Simulation summary

| formula | space group | system | functional | remark | result | experimental value |
|---|---|---|---|---|---|---|
| cubic MnPtNi₆ | Fm3̄m | [001] axis strained uniaxially by +2.25% | GGA-PBEsol | - | calculated band-gap energy 0.00 eV | - |
| cubic perovskite PbMoO3 | Pm-3m | at 4 GPa | GGA-PBEsol | - | cell volume per atom 12.3 Å³ per atom | - |
| monoclinic HfWO₄ | Pc | ε_biax = +1% in the (001) plane | DFT-LDA | - | cell volume per atom 10.6 Å³ per atom | - |
| trigonal Zr₃Mo₃C₂N₄ | P3̄m1 | - | GGA-PBEsol | - | cell volume per atom 11.4 Å³ per atom | - |
| Sb2Se3 | - | sheet | r²SCAN | - | IP 5.67 eV | - |
| trigonal ordered Cd₀.₅Zn₀.₅Te | P3m1 | ε_biax = +0.75% in the (0001) plane | PBE+D3(BJ) | - | cell volume per atom 31.4 Å³ per atom | - |
| monoclinic RbBSe₃ | P2₁/c | +1.6% biaxial strain in (100), no Poisson relaxation | GGA-PBE | - | directionally averaged hole effective mass (harmonic mean) 1.471 m_0; strain-induced change in total energy 1.904 meV/atom; mean in-plane stress (negative in compression) 0.625 GPa | - |
| orthorhombic Ti₂TaAl₃ | Pmmm | ε_biax = +1% in the (100) plane | GGA-PBEsol | - | cell volume per atom 16.2 Å³ per atom | - |
| tetragonal Ca₂SrPBi | P4/mmm | - | DFT-LDA | - | B_0 43 GPa | - |
| tetragonal Ti₇Ag₃Al₄ | P4mm | - | EAM (force field) | - | Hill shear modulus 24.82 GPa; VRH Young's modulus 67.69 GPa; second-order elastic constant C11 152.7 GPa; second-order elastic constant C12 49.06 GPa; second-order elastic constant C13 67.88 GPa; second-order elastic constant C33 88.16 GPa | - |
| tetragonal BaZrO₃ | I4/mcm | [001] axis strained uniaxially by -0.5% | GGA-PBEsol | doubtful | directionally averaged hole effective mass (harmonic mean) 1.329 m_0 | - |
| tetragonal ordered PbZr₀.₅Ti₀.₅O₃ | P4/mmm | - | GGA-PBEsol | - | cell volume per atom 13.1 Å³ per atom | - |
| tetragonal ordered W₀.₅Mo₀.₅O₃ | P4mm | - | HSE06@PBE | - | calculated band-gap energy 1.80 eV | - |
| W3Ta3Co7 | R3m | - | PET-OMat-S (machine-learned potential) | - | B_0 234 GPa | - |
| HfVNb2N4 | P2/m | - | PET-OMat-S (machine-learned potential) | - | cell volume per atom 10.7 Å³ per atom | - |
| Mg4SSe3 | R3m | - | GGA-PBE | - | lowest Γ-point phonon frequency excluding acoustic modes (imaginary reported as negative) 42.93 cm-1 | - |
| orthorhombic LiAlHf₂O₆ | Pmm2 | in the unit cell of LiAlTi₂O₆ | r²SCAN | - | electron effective mass m* 0.53 m_0 | - |
| tetragonal ordered CdSe₀.₅Te₀.₅ | P4̄m2 | - | revTPSS | doubtful: it includes the strain energy of another functional's geometry | ΔE vs. R3m order -3.642 meV/atom | - |
| cubic NaBaTiBiO₆ | F4̄3m | - | GGA-PBE | - | crystal density 6.190 g/cm^3; mean nearest-neighbor separation 2.177 Å; a-axis lattice constant 8.196 Å; ⟨d_NN⟩ (Ti site, 6-fold coordination) 1.979 Å | - |
| VSnSe4 | P-3m1 | +1.2% shear strain between [1-100] and [0001] | PBE+D3(BJ) | - | electronic density of states near the Fermi level (within about 0.2 eV) 0.441 states/eV per atom; near-E_F spin polarization 69.64 %; maximum spin magnetic moment on a single atom 1.329 μ_B; strain-induced change in total energy 0.120 meV/atom; τ_shear 0.139 GPa | - |
| tetragonal ordered Ba₀.₅Sr₀.₅TiO₃ | P4mm | in the unit cell of SrPbTi₂O₆ | r²SCAN | - | calculated lowest direct bandgap 2.366 eV | Ba0.5Sr0.5TiO3 (alloy, Pm-3m): smallest direct gap 3.96 eV (film, optical transmittance) |
| monoclinic ordered MgGa₀.₅Al₁.₅O₄ | Cm | - | GGA-PBEsol | - | electron effective mass m* 0.33 m_0 | - |
| tetragonal Ba₃ZrTi₂O₉ | P4/mmm | ε_biax = -0.5% in the (001) plane | GGA-PBE | - | calculated lowest direct bandgap 1.985 eV | - |
| CoFe2Ni | Cmmm | - | PET-OMat-S (machine-learned potential) | - | B_0 154 GPa | - |